First-principles data

r2SCAN+U gives NiPr$_2$BaO$_5$ (#71) (remark: 4f moments left out) a largest local moment of 1.62 μ_B, a saturation magnetization of 0.00 T and a lowest energy among non-FM spin configurations, referenced to FM of -51 meV per magnetic atom.
DFT (r2SCAN) predicts that Ni$_2$Gd$_7$Te$_2$ (#44) (remark: the magnetic order is undecided) has a largest local moment of 7.54 μ_B, a saturation magnetization of 2.13 T, an abs(P(E$_F$)) of 5 % and a lowest energy among non-FM spin configurations, referenced to FM of 3 meV per magnetic atom.
r2SCAN+U predicts that U3O7F (Amm2) has a largest local moment of 0.89 μ_B, a saturation magnetization of 0.00 T and a lowest energy among non-FM spin configurations, referenced to FM of -12 meV per magnetic atom.
DFT (r2SCAN) gives NiBa$_2$O$_4$ (#139) (remark: the magnetic order is undecided) a largest local moment of 0.70 μ_B, a saturation magnetization of 0.09 T, an abs(P(E$_F$)) of 65 % and a lowest energy among non-FM spin configurations, referenced to FM of 0.0 meV per magnetic atom.
DFT (r2SCAN) predicts that Y4Mg3Zn (P4/mmm) (remark: the magnetic order is undecided) has a largest local moment of 0.12 μ_B, a saturation magnetization of 0.02 T and an abs(P(E$_F$)) of 5 %.
r2SCAN+U gives Bi4MnFe3O12 (P1) a largest local moment of 3.89 μ_B, a saturation magnetization of 0.05 T and a lowest energy among non-FM spin configurations, referenced to FM of -138 meV per magnetic atom.
DFT (r2SCAN) gives Cr$_2$MnK$_2$Se$_6$ (#12) (remark: the magnetic order is undecided) a largest local moment of 3.40 μ_B, a saturation magnetization of 0.38 T and a lowest energy among non-FM spin configurations, referenced to FM of 0.0 meV per magnetic atom.
r2SCAN+U predicts that Mo$_2$MgLa$_4$O$_{12}$ (#2) has a largest local moment of 0.49 μ_B, a saturation magnetization of 0.00 T and a lowest energy among non-FM spin configurations, referenced to FM of -1 meV per magnetic atom.
DFT (r2SCAN) predicts that La2MgMnO6 (P21/c) has a largest local moment of 2.47 μ_B, a saturation magnetization of 0.00 T and a lowest energy among non-FM spin configurations, referenced to FM of -5 meV per magnetic atom.
DFT (r2SCAN) gives AlFe$_3$Tb$_2$ (#166) (remark: 4f moments left out) a largest local moment of 2.56 μ_B, a saturation magnetization of 0.00 T, an abs(P(E$_F$)) of 0.00 % and a lowest energy among non-FM spin configurations, referenced to FM of -105 meV per magnetic atom.
r2SCAN+U predicts that CrRb$_2$O$_3$ (#63) has a largest local moment of 1.42 μ_B, a saturation magnetization of 0.00 T and a lowest energy among non-FM spin configurations, referenced to FM of -49 meV per magnetic atom.
DFT (PBEsol) predicts that Sn$_2$CoFe (#10) has a largest local moment of 1.83 μ_B, a saturation magnetization of 0.00 T, an abs(P(E$_F$)) of 0.00 % and a lowest energy among non-FM spin configurations, referenced to FM of -21 meV per magnetic atom.
DFT (r2SCAN) predicts that SnNiCuAgO$_4$ (#10) has a largest local moment of 1.63 μ_B, a saturation magnetization of 0.00 T and a lowest energy among non-FM spin configurations, referenced to FM of -7 meV per magnetic atom.
DFT (r2SCAN) predicts that SnZnTi$_6$ (#187) has a largest local moment of 0.39 μ_B, a saturation magnetization of 0.01 T and an abs(P(E$_F$)) of 4 %.
DFT (r2SCAN) predicts that LiFe6Ge4 (R-3m) has a largest local moment of 2.58 μ_B, a saturation magnetization of 0.00 T, an abs(P(E$_F$)) of 0.00 % and a lowest energy among non-FM spin configurations, referenced to FM of -30 meV per magnetic atom.
DFT (r2SCAN) predicts that V$_3$KO$_7$ (#59) (remark: the magnetic order is undecided) has a largest local moment of 0.62 μ_B, a saturation magnetization of 0.15 T and a lowest energy among non-FM spin configurations, referenced to FM of -1 meV per magnetic atom.
DFT (r2SCAN) gives Nb$_4$Na$_3$O$_{12}$ (#1) (remark: the magnetic order is undecided) a largest local moment of 0.20 μ_B, a saturation magnetization of 0.05 T, an abs(P(E$_F$)) of 89 % and a lowest energy among non-FM spin configurations, referenced to FM of 1 meV per magnetic atom.
revTPSS predicts that Al$_4$Mn$_3$ (#139) (remark: the magnetic order is undecided) has a largest local moment of 0.99 μ_B, a saturation magnetization of 0.07 T, an abs(P(E$_F$)) of 31 % and a lowest energy among non-FM spin configurations, referenced to FM of 4 meV per magnetic atom.
DFT (r2SCAN) predicts that Ba2LaMn2O7 (I4/mmm) has a largest local moment of 2.93 μ_B, a saturation magnetization of 0.00 T, an abs(P(E$_F$)) of 0.00 % and a lowest energy among non-FM spin configurations, referenced to FM of -7 meV per magnetic atom.
DFT (r2SCAN) gives TaRu$_2$Ba$_3$O$_9$ (#194) (remark: the magnetic order is undecided) a largest local moment of 0.26 μ_B, a saturation magnetization of 0.06 T, an abs(P(E$_F$)) of 88 % and a lowest energy among non-FM spin configurations, referenced to FM of 1 meV per magnetic atom.
r2SCAN+U gives V$_2$TiO$_4$ (#2) a largest local moment of 1.77 μ_B, a saturation magnetization of 0.00 T and a lowest energy among non-FM spin configurations, referenced to FM of -69 meV per magnetic atom.
DFT (r2SCAN) gives Cu$_2$O$_5$S (#12) a largest local moment of 0.65 μ_B, a saturation magnetization of 0.00 T and a lowest energy among non-FM spin configurations, referenced to FM of -12 meV per magnetic atom. In the lab, it shows an ordered moment of 0.86 μB (monoclinic dolerophanite, for Cu, 1.5 K, neutron powder diffraction). In the lab, CuS0.5O2.5 (alloy, C2/m) shows a saturation moment per atom of 0.0575 μB (along b, 1.5 K, neutron diffraction).
DFT (r2SCAN) predicts that Rh$_2$Ac$_5$O$_{12}$ (#12) has a largest local moment of 0.68 μ_B, a saturation magnetization of 0.00 T and a lowest energy among non-FM spin configurations, referenced to FM of -5 meV per magnetic atom.
r2SCAN+U gives 4H-SrMnO3 (P63/mmc) a largest local moment of 2.51 μ_B, a saturation magnetization of 0.00 T and a lowest energy among non-FM spin configurations, referenced to FM of -71 meV per magnetic atom. When SrMnO3 (Pm-3m) is measured, the ordered moment is 2.6 μB (for Mn, 77 K, neutron diffraction).